Computed values

* LaO6Pb2Ta (C2/m), under biaxial strain of -1.2% in the (001) plane: DFT (PBEsol) orientationally averaged effective hole mass (harmonic average) 0.835 m₀, energy relative to the unstrained structure 2.110 meV/atom, average of the two in-plane principal stresses (tension taken as positive) -1.769 GPa
* zinc-blende NSc (F-43m): r2SCAN meta-GGA theoretical smallest valence-to-conduction band gap at the same k-point 2.831 eV; vs observed: NSc (rock-salt, Fm-3m): smallest direct gap = 2.1 eV
* AlCoMnNb (F-43m): DFT (PBEsol) lowest optical phonon frequency at Γ (imaginary shown as negative) 221.1 cm⁻¹
* Si9C (Cm): DFT (PBEsol) volume per atom 17.7 Å3/atom
* AgCuSn2 (Pnnm): DFT (PBEsol) density ρ 8.297 g/cm³, average nearest-neighbor distance 2.675 Å, unit cell dimension a 5.251 Å, b-axis length 7.254 Å, lattice parameter c 4.296 Å, Ag-site bond length averaged over the 8 nearest neighbours 2.753 Å
* CoPt (Pm-3m), under 4 GPa: rSCAN total magnetic moment per atom 1.21 μB/atom; vs observed: CoPt (P4/mmm) at ambient pressure: net moment = 1.2 μB/atom
* LaLiOS (P4/nmm): DFT (PBEsol) theoretical bandgap 3.07 eV
* FeNiPdPt (Pmmm), under biaxial strain of +3% in the (001) plane: MACE-MPA-0 (machine-learned potential) volume per atom 14.1 Å3/atom
* rock-salt InSb (Fm-3m), under uniaxial strain of -0.5% in the [111] direction: DFT (PBEsol) (remark: without LO-TO splitting) highest-frequency Γ mode without LO–TO splitting 110 cm⁻¹; vs observed: unstrained InSb (F-43m): highest zone-centre phonon = 184.8 cm⁻¹
* ordered BaHg0.5Zn0.5O2 (P4/mmm), under biaxial strain of +1% in the (001) plane: DFT (PBE) perpendicular strain ε_⊥ along the (001) normal -0.659 %
* MgZnSe2 (P3m1): DFT (PBE) volume per atom 25.3 Å3/atom
* GaAl3O6 (R3), -1.2% biaxial strain in the (0001) plane: PBE+D3 electron effective mass m* 0.38 m₀
* Au4CuIn2Sn (Pmm2): DFT (PBE) (remark: doubtful: the k-mesh, or the interpolation on it, may be too coarse) D(E) averaged from about 0.2 eV below to about 0.2 eV above E_F 0.337 states/eV per atom
* BiO4Sb (Cmmm), under biaxial strain of +1.6% in the (001) plane: DFT (PBEsol) lowest optical phonon frequency at Γ (imaginary shown as negative) 91.86 cm⁻¹, relative permittivity ε_r (electronic contribution, averaged over directions) 6.486, zero-frequency electronic refractive index (directional average) 2.547
* ClLaO (P4/nmm): GW (G0W0 from PBE) theoretical bandgap 6.54 eV
* FeLa2LiO6 (R-3), under biaxial strain of +1.2% in the (0001) plane: HSE06 hybrid DFT largest atomic spin magnetic moment 2.619 Bohr magnetons
* C2Na2Pd (P-3m1), under 2.5 GPa: BLYP volume per atom 17.8 Å3/atom
* MoNbTe4 (P-6m2), under biaxial strain of +3.6% in the (0001) plane: rev-vdW-DF2 D(E) averaged from about 0.2 eV below to about 0.2 eV above E_F 0.538 states/eV per atom, average of the two in-plane principal stresses (tension taken as positive) 4.498 GPa
* BiNa2O6V (R3): DFT (PBEsol) enthalpy of formation -1.62 eV per atom
* AlBiO3 (R3m): SevenNet-0+D3(BJ) (machine-learned potential) enthalpy of formation -1.64 eV per atom
* ordered In0.75Ga0.25S, two-dimensional crystal, in-plane ε_xx = ε_yy = +0.5%: HSE03 (remark: doubtful) E_vac − E_VBM 6.81 eV
* Co2Ge3Pt4 (Amm2), ε_biax = +1% in the (001) plane, all other strains zero: DFT (PBE) total magnetic moment per atom 0.19 μB/atom
* LiNa2Ni3O6 (P-1), under biaxial strain of -1.5% in the (010) plane: RPBE total magnetic moment per atom 0.25 μB/atom
* BN2Sb (P-6m2): vdW-DF-cx D(E) averaged from about 0.2 eV below to about 0.2 eV above E_F 0.418 states/eV per atom
* As2GaIn2Sb (P-3m1), under biaxial strain of -1.6% in the (0001) plane: DFT (PBE) (remark: doubtful) energy relative to the unstrained structure 2.480 meV/atom
* BaH2S2Ti (Pmm2): PET-OMat-S (machine-learned potential) volume per atom 15.6 Å3/atom
* HfO4V (P21), FM spin arrangement: HSE06 hybrid DFT total magnetic moment per atom 0.17 μB/atom
* ordered In0.5Al0.5Te (R-3m): PET-MAD-S 1.6 (machine-learned potential) enthalpy of formation -0.40 eV per atom
* C2GaNb (R3m): MACE-MPA-0 (machine-learned potential) volume per atom 13.5 Å3/atom
* HfMoSi (Pnma): WC D(E) averaged from about 0.4 eV below to about 0.4 eV above E_F 0.431 states/eV per atom
* A-type Eu2O3, keeping the Pr2O3 lattice: r2SCAN meta-GGA largest atomic spin magnetic moment 5.922 Bohr magnetons
* ordered In0.75Al0.25P0.5As0.5 (C2): rSCAN (remark: doubtful: it includes the strain energy of another functional's geometry) enthalpy of formation -0.46 eV per atom